{"formula": "L12 Mn3Ge", "case": "(001) plane strained biaxially by +1%", "xc": "optB86b-vdW", "density of states within about 0.2 eV of the Fermi level [states/eV per atom]": 1.178, "mean Fermi velocity [10⁵ m/s]": 1.837, "spin polarisation near the Fermi level [%]": 55.67, "largest spin moment on one atom [μB]": 1.695, "energy relative to the unstrained cell [meV/atom]": 0.496, "mean in-plane stress, positive in tension [GPa]": 0.704, "measured": "unstrained Mn3Ge (Pm-3m): ordered moment = 0.87 μB (powder, for Mn, saturation magnetisation per Mn)"}
{"formula": "Mg3Zn2In", "sg": "P4/mmm", "xc": "DFT-HSE06", "density of states within about 0.2 eV of the Fermi level [states/eV per atom]": 0.314}
{"formula": "TaV2Mo3", "sg": "Cmmm", "xc": "DFT-r2SCAN", "density of states within about 0.2 eV of the Fermi level [states/eV per atom]": 0.687, "Drude plasma energy (mean over directions) [eV]": 7.412, "resistivity times mean free path, ρλ (mean over directions) [10⁻¹⁶ Ω m²]": 6.884}
{"formula": "TaAl", "sg": "P4/nmm", "case": "same cell size and shape as WAl", "xc": "DFT-PBEsol", "density of states within about 0.2 eV of the Fermi level [states/eV per atom]": 0.741, "mean Fermi velocity [10⁵ m/s]": 4.548, "Drude plasma energy (mean over directions) [eV]": 5.628, "Drude plasma energy (in the basal plane) [eV]": 6.096, "Drude plasma energy (along c) [eV]": 4.548, "resistivity times mean free path, ρλ (mean over directions) [10⁻¹⁶ Ω m²]": 7.671}
{"formula": "L10 VIr", "sg": "P4/mmm", "case": "+1.8% shear strain between [110] and [001]", "xc": "TPSS", "density of states within about 0.2 eV of the Fermi level [states/eV per atom]": 1.083, "mean Fermi velocity [10⁵ m/s]": 4.453, "energy relative to the unstrained cell [meV/atom]": 2.338, "shear stress [GPa]": 3.006}
{"formula": "PtNiGeSi", "sg": "Pmm2", "case": "at p = 2.5 GPa", "xc": "DFT (LDA)", "density of states within about 0.2 eV of the Fermi level [states/eV per atom]": 0.233, "mean Fermi velocity [10⁵ m/s]": 6.466}
{"formula": "ZrMoN", "sg": "Pmn21", "xc": "BEEF-vdW", "density of states within about 0.2 eV of the Fermi level [states/eV per atom]": 0.584}
{"formula": "TaZr2S5Se", "sg": "P3m1", "xc": "DFT (LDA)", "density of states within about 0.2 eV of the Fermi level [states/eV per atom]": 0.486}
{"formula": "ordered BaPdSi0.5Ge2.5", "sg": "Amm2", "case": "sheared by +1.2% between the [010] and [100] axes", "xc": "DFT-PBEsol", "density of states within about 0.2 eV of the Fermi level [states/eV per atom]": 0.352, "energy relative to the unstrained cell [meV/atom]": 0.173, "shear stress [GPa]": 0.318}
{"formula": "PdCu4", "sg": "I4/m", "case": "uniaxial strain ε = +2.25% along [001]", "xc": "DFT (LDA)", "density of states within about 0.2 eV of the Fermi level [states/eV per atom]": 0.314, "energy relative to the unstrained cell [meV/atom]": 1.574, "uniaxial stress, positive in tension [GPa]": 2.063}
{"formula": "SrPdNiZn", "sg": "R3m", "xc": "DFT-r2SCAN", "density of states within about 0.2 eV of the Fermi level [states/eV per atom]": 0.609, "mean Fermi velocity [10⁵ m/s]": 4.562, "Drude plasma energy (mean over directions) [eV]": 4.638, "Drude plasma energy (in the basal plane) [eV]": 5.282, "Drude plasma energy (along c) [eV]": 2.955, "resistivity times mean free path, ρλ (mean over directions) [10⁻¹⁶ Ω m²]": 13.92}
{"formula": "Bi2Te3-type diindium tritelluride", "case": "uniaxial strain ε = -1.2% along [0001]", "xc": "HSE06+D3(BJ)", "density of states within about 0.2 eV of the Fermi level [states/eV per atom]": 0.163, "energy relative to the unstrained cell [meV/atom]": 0.581, "uniaxial stress, positive in tension [GPa]": -0.552}
{"formula": "TaMo2", "sg": "P4/mmm", "xc": "DFT-r2SCAN", "density of states within about 0.2 eV of the Fermi level [states/eV per atom]": 0.439, "Drude plasma energy (mean over directions) [eV]": 7.046, "Drude plasma energy (in the basal plane) [eV]": 7.157, "Drude plasma energy (along c) [eV]": 6.819, "resistivity times mean free path, ρλ (mean over directions) [10⁻¹⁶ Ω m²]": 8.749, "resistivity times mean free path, ρλ (in the basal plane) [10⁻¹⁶ Ω m²]": 8.655}
{"formula": "Co4Zn", "sg": "I4/m", "case": "at 16 GPa", "xc": "LDA (VWN)", "density of states within about 0.2 eV of the Fermi level [states/eV per atom]": 1.220, "spin polarisation near the Fermi level [%]": -63.85, "largest spin moment on one atom [μB]": 1.415}
{"formula": "Sb3GaP4", "sg": "P3m1", "case": "same cell size and shape as In3GaP4", "xc": "DFT-HSE06", "density of states within about 0.2 eV of the Fermi level [states/eV per atom]": 0.278}
{"formula": "Ta3Au", "sg": "P4/mmm", "xc": "MS-PBEl", "density of states within about 0.2 eV of the Fermi level [states/eV per atom]": 0.868, "mean Fermi velocity [10⁵ m/s]": 3.880}
{"formula": "MgSc2Cu", "sg": "P4/mmm", "xc": "DFT-PBEsol", "remark": "doubtful: the average over energy may be far from the value at the Fermi level itself, and can even change the other way", "density of states within about 0.2 eV of the Fermi level [states/eV per atom]": 0.863, "mean Fermi velocity [10⁵ m/s]": 2.839}
{"formula": "WMoRuPt", "sg": "Pmmm", "xc": "optPBE-vdW", "density of states within about 0.2 eV of the Fermi level [states/eV per atom]": 0.606, "mean Fermi velocity [10⁵ m/s]": 5.576}
{"formula": "LaPdAs", "sg": "P63/mmc", "xc": "rev-vdW-DF2", "density of states within about 0.2 eV of the Fermi level [states/eV per atom]": 0.440}
{"formula": "LaZnSi", "sg": "P63/mmc", "xc": "DFT-PBEsol", "density of states within about 0.2 eV of the Fermi level [states/eV per atom]": 0.765, "shear modulus (Hill average) [GPa]": 61.69, "Young's modulus (Hill average) [GPa]": 148.7, "elastic constant C11 [GPa]": 182.6, "elastic constant C12 [GPa]": 44.29, "elastic constant C13 [GPa]": 48.04}
{"formula": "Ba2PdCu", "sg": "Amm2", "xc": "DFT-r2SCAN", "density of states within about 0.2 eV of the Fermi level [states/eV per atom]": 0.639, "mean Fermi velocity [10⁵ m/s]": 4.233, "shear modulus (Hill average) [GPa]": 12.55, "Young's modulus (Hill average) [GPa]": 32.14, "Poisson's ratio (Hill average)": 0.280, "longitudinal speed of sound in a polycrystal [km/s]": 2.653}
{"formula": "HfAl7", "sg": "Fm-3m", "case": "on the lattice of HfGa7", "xc": "r²SCAN+SOC", "density of states within about 0.2 eV of the Fermi level [states/eV per atom]": 0.513}
{"formula": "Sc2Te", "sg": "P63/mmc", "xc": "r²SCAN+rVV10", "density of states within about 0.2 eV of the Fermi level [states/eV per atom]": 1.828}
{"formula": "BaAgGa3", "sg": "I4mm", "case": "+2.4% biaxial strain in the (001) plane", "xc": "OFR2", "remark": "doubtful", "density of states within about 0.2 eV of the Fermi level [states/eV per atom]": 0.443, "energy relative to the unstrained cell [meV/atom]": 7.641}